Computed values

Compound & Space group & System & observed & Method & Remark & Result \\
\hline
CdCu$_{2}$SiSTe$_{2}$Se & Cm & - & - & GW (G0W0 from HSE06) & - & calculated band gap 1.29 eV \\
PbRb$_{2}$Cl$_{6}$ & P$\bar{3}$m1 & - & PbRb2Cl6 (Fm-3m): volume 29.63 Å³/atom (diffraction) & r²SCAN & - & volume per atom 30.2 Å^3/atom \\
Sn$_{3}$Ge$_{5}$ & Cm & (001) plane strained biaxially by +1% & - & r²SCAN & - & electronic density of states near the Fermi level (within about 0.2 eV) 0.043 states/eV per atom; E$_{strain}$ 1.941 meV atom⁻¹; half-trace of the in-plane stress tensor (compression negative) 1.118 GPa \\
Ni$_{4}$Se$_{3}$O & I$\bar{4}$2m & - & - & GGA-PBEsol & doubtful: it relaxed to a cell whose proportions differ from the given one's by over 8% & volume per atom 15.0 Å^3/atom \\
L12 Ni$_{3}$Si & - & uniaxially strained by +2% along [110] & - & rev-vdW-DF2 & - & lowest zone-centre optic mode frequency (negative when imaginary) 184.8 cm⁻¹ \\
Ra2LaSbO6 & R-3 & +1.5% uniaxial strain along [11-20], other dimensions held & - & r²SCAN & doubtful; without LO-TO splitting & ω$_{max}$(Γ) 705 cm⁻¹ \\
Cu2SiO3 & Cmc21 & - & - & PET-OMAD-S (machine-learned potential) & doubtful & volume per atom 12.9 Å^3/atom \\
AlLaGe & I4$_{1}$md & - & highest zone-centre phonon 353 cm⁻¹ (body-centred tetragonal, single crystal, 300 K, polarised Raman) & PET-OMAD-S (machine-learned potential) & without LO-TO splitting & ω$_{max}$(Γ) 344 cm⁻¹ \\